DFT results

When TaW2 (space group Fmmm) (+2.4% biaxial strain in the (001) plane) is calculated with PW91, the calculated band gap is 0.00 eV.
We ran PBEsol on AlMo (space group Cmme) and found that its calculated band gap is 0.00 eV.
We ran GW (G0W0 from PBE) on TiGeO4 (space group Cmmm) and found that its calculated band gap is 2.74 eV.
We ran HSE06 on GaIn3P2As2 (space group P-4m2) and found that its calculated band gap is 0.58 eV.
When W3MoSe8 (space group Pmm2) (+1.6% uniaxial strain along [100], other dimensions held) is calculated with LDA, the calculated band gap is 0.91 eV.
When Cu2Sb-type Mn2Sb ([001] axis strained uniaxially by +1.5%) is calculated with r2SCAN, the calculated band gap is 0.00 eV.
We ran HSE06@PBE on Mg3Cd3S4Se2 (space group P3m1) and found that its calculated band gap is 2.06 eV.
We ran HSE06@PBE on AlBN2 (space group P-6m2) (at 6 GPa) and found that its calculated band gap is 3.38 eV.
When Al3In2BN6 (space group P3m1) is calculated with HSE06, the calculated band gap is 1.10 eV.
When vacancy-ordered double perovskite PbCs2Cl6 (space group Fm-3m) (external pressure of 3 GPa) is calculated with PBEsol, the calculated band gap is 0.98 eV.
We ran HSE06@PBE on ordered Rb0.5Li0.5F (space group C2/c) ([100] axis strained uniaxially by +2%) and found that its calculated band gap is 8.59 eV.
In the lab, unstrained Zr0.5Ti0.5O2 (alloy, Pbcn) shows a band gap of 3.65 eV (diffuse reflectance at room temperature). We ran HSE06 on ordered Zr0.5Ti0.5O2 (space group Cmmm) ([001] axis strained uniaxially by -0.75%) and found that its calculated band gap is 3.59 eV.
When Ti2ZrHfS8 (space group Pm) ((001) plane strained biaxially by -3.6%, remaining dimensions unchanged) is calculated with PBEsol, the calculated band gap is 0.17 eV.
When Zn2CdMgS4 (space group Amm2) (+3.6% equibiaxial strain in (010)) is calculated with r2SCAN, the calculated band gap is 2.09 eV.
When SnHfSr2O6 (space group I4/m) (+3% equibiaxial strain in (001)) is calculated with HSE06@PBE, the calculated band gap is 5.50 eV.
When InGaSSe (space group P-6m2) is calculated with r²SCAN+D3(BJ), the calculated band gap is 1.05 eV.
When ordered Mg0.5Zn0.5S5 (space group C2/m) (lattice parameters set to MgCdS10 values) is calculated with PBE0@PBE, the calculated band gap is 2.19 eV.
When Al3InSc2N6 (space group Amm2) ((001) plane strained biaxially by +2%, remaining dimensions unchanged) is calculated with PBE+rVV10L, the calculated band gap is 0.78 eV.
We ran HSE06@PBE on CuPt-ordered GaAlAs2 (space group R3m) (at 0.5 GPa) and found that its calculated band gap is 1.43 eV.
As measured, unstrained PbFCl (P4/nmm) has an optical gap of 4.59 eV (single crystal, transmission edge). We ran WC on matlockite (PbFCl) (-3% equibiaxial strain in (001)) and found that its calculated band gap is 3.23 eV.
Experiment gives ZnS (P63mc) a band gap of 3.85 eV (4H). We ran mBJ on 4H-ZnS and found that its calculated band gap is 3.86 eV.
Experiment gives HfO2 (amorphous) a band gap of 5.7 eV (electron energy loss spectroscopy). We ran HSE06@PBE on HfO2 (space group Pca21) and found that its calculated band gap is 6.27 eV.
We ran r2SCAN on ScGe2GaTe5 (space group P3m1) ((0001) plane strained biaxially by +2%, remaining dimensions unchanged) and found that its calculated band gap is 0.00 eV.
We ran PBE on a 2D sheet of MoSeTe (in-plane ε_xx = ε_yy = +4.5%) and found that its calculated band gap is 0.00 eV.